Computed values

Mg2ZrRh [I4/mmm], (100) surface, 10.7 Å film
functional: LDA
work function: 3.27 eV

tetragonal BeCd$_3$Te$_4$(100) surface [I$\bar{4}$2m, tetragonal], 15.7 Å film
functional: HSE06
calculated band gap: 1.43 eV

CaPdF4 [I4/mcm], Bi substituting for Ca, 1 in 4
functional: PBEsol
remark: doubtful
substitution energy: 5.51 eV

LuCo3B2 [P6/mmm]
functional: r²SCAN
density of states within about 0.4 eV of the Fermi level: 0.566 states/eV per atom

hexagonal CScSnZr(11$\bar{2}$0) surface [P$\bar{6}$m2, hexagonal], 5.0 Å film
functional: PET-OMAD-S (machine-learned potential)
surface energy: 1.84 J/m²

orthorhombic S$_4$SnV(110) surface [Imma, orthorhombic], 7.4 Å film
functional: r²SCAN+rVV10
remark: doubtful
net magnetic moment: 0.11 μB per atom

orthorhombic Ge$_3$NiY(100) surface [Cmmm, orthorhombic], 6.1 Å film
functional: HISS
work function: 4.41 eV

Ca2AgAl7 [P4mm], neutral Ca-on-Al antisite (site 1 of 5), 40-atom cell, from the pure elements
functional: HSE06
remark: doubtful: it includes the strain energy of another functional's geometry
formation energy: 2.28 eV

tetragonal Co$_4$P$_2$Zr(001) surface [P4$_2$/mnm, tetragonal], 8.7 Å film
functional: BEEF-vdW
work function: 4.65 eV

HfNi4Ga3 [P4/mmm]
functional: r²SCAN
reflectance at 589 nm: 46.70 %
refractive index at 193 nm: 1.579
extinction coefficient at 193 nm: 2.292

rhombohedral KTe$_2$Y(10$\bar{1}$0) surface [R$\bar{3}$m, rhombohedral], 7.7 Å film
functional: HSE06
calculated smallest direct gap: 1.628 eV

monoclinic Al$_5$Ti$_2$Zr [C2/m, monoclinic], neutral aluminum monovacancy (next to 6 Al, 4 Ti and 2 Zr), 32-atom cell, from the pure elements
functional: r²SCAN
formation energy: 2.73 eV

rhombohedral Cr$_2$GeMnS$_6$ [R3, rhombohedral]
functional: SCAN+rVV10
largest spin moment on one atom: 4.337 μB

monoclinic AgMnO$_2$ [C2/m, monoclinic], neutral manganese monovacancy, 36-atom cell
functional: r²SCAN+rVV10
remark: not the ground state
net spin moment of the cell: 29 μB
largest spin moment on one atom: 3.493 μB

monoclinic C$_5$Cr$_8$P$_3$ [C2, monoclinic]
functional: r²SCAN
volume: 9.5 Å³ per atom

rhombohedral CsBr$_3$ (cesium tribromide) [R$\bar{3}$m, rhombohedral], (11$\bar{2}$0) slab, 9.6 Å film
functional: HSE06
mean distance to the nearest neighbour: 2.837 Å
distance between the film's outermost nuclei: 6.912 Å
shortest distance between two atoms: 2.540 Å

tetragonal CaCl$_2$Cs$_2$I$_2$ [I4/mmm, tetragonal]
functional: PBEsol+D3(BJ)
mean electron effective mass: 0.72 electron masses

orthorhombic HfN$_2$Nb(010) surface [Pbcm, orthorhombic], 10.5 Å film
functional: HISS+SOC
remark: doubtful: it includes the strain energy of another functional's geometry
surface energy: 2.17 J/m²

monoclinic ordered PbSe$_{0.625}$Te$_{0.375}$ [C2/m, monoclinic], substitutional sulfur on the tellurium site (site 1 of 2), 1 in 9
functional: DD-PBE0
calculated widest gap near the Fermi level: 0.709 eV
calculated gap between filled and empty levels: 0.709 eV

orthorhombic HfPtSi [Pnma, orthorhombic], substitutional scandium on the hafnium site, 1 in 8
functional: vdW-DF3-opt1
remark: doubtful: it includes the strain energy of another functional's geometry
substitution energy: -0.19 eV

monoclinic Pb$_3$STe$_2$ [C2/m, monoclinic]
functional: vdW-DF-cx
calculated band gap: 0.50 eV

hexagonal In$_2$NiY$_6$ [P$\bar{6}$2m, hexagonal]
functional: rev-vdW-DF2
density of states within about 0.4 eV of the Fermi level: 1.334 states/eV per atom

AcOBr [P4/nmm], (100) surface, 8.5 Å film
functional: PBEsol
electron affinity: 1.63 eV

trigonal CV$_2$ [P$\bar{3}$m1, trigonal], substitutional magnesium on the vanadium site, 1 in 18
functional: r²SCAN
remark: doubtful: the average over energy may be far from the value at the Fermi level itself, and can even change the other way
density of states within about 0.4 eV of the Fermi level: 0.567 states/eV per atom

orthorhombic Ba$_2$InPd$_4$Sn$_3$ [C222, orthorhombic]
functional: PBEsol
remark: doubtful: the k-mesh, or the interpolation on it, may be too coarse
lattice constant a: 6.663 Å
lattice constant b: 6.680 Å

orthorhombic AgS$_3$Ta [Cmcm, orthorhombic]
functional: r²SCAN
lattice constant a: 3.388 Å
lattice constant b: 14.13 Å
lattice constant c: 7.780 Å
density: 6.865 g/cm³
mean distance to the nearest neighbour: 2.492 Å
mean distance from S to its 4 nearest neighbours: 2.580 Å
measured: a = 3.376, b = 14.061, c = 7.749 Å (diffraction, on the paper's own axes); AgS3Ta (phase not stated): density 6.82 g/cm³ (orthorhombic, layered)

hexagonal CaPPt(11$\bar{2}$0) surface [P6$_3$/mmc, hexagonal], 8.0 Å film
functional: mBEEF
density of states within about 0.2 eV of the Fermi level: 0.644 states/eV per atom

VSe$_2$ (vanadium diselenide), substitutional iodine on the selenium site in a sheet, 4.17% I
functional: r²SCAN
remark: doubtful
work function: 5.14 eV

NbMoPt14 [P4/mmm], neutral Pt vacancy (site 5 of 5), 32-atom cell
functional: r²SCAN
mean outward shift of the defect site's first shell of neighbours: -0.066 Å
largest shift of a host atom: 0.102 Å

Hf2TiMo3N6 [P1]
functional: SOGGA11
density of states within about 0.4 eV of the Fermi level: 0.315 states/eV per atom

monoclinic P$_2$Sr [P2$_1$/c, monoclinic]
functional: HSE06
calculated widest gap near the Fermi level: 1.447 eV
calculated gap between filled and empty levels: 1.447 eV
measured: band gap 1.3 eV (UV-vis spectroscopy)

orthorhombic ruthenium diboride, substitutional indium on the ruthenium site, 1 in 8
functional: BEEF-vdW
density of states within about 0.4 eV of the Fermi level: 0.305 states/eV per atom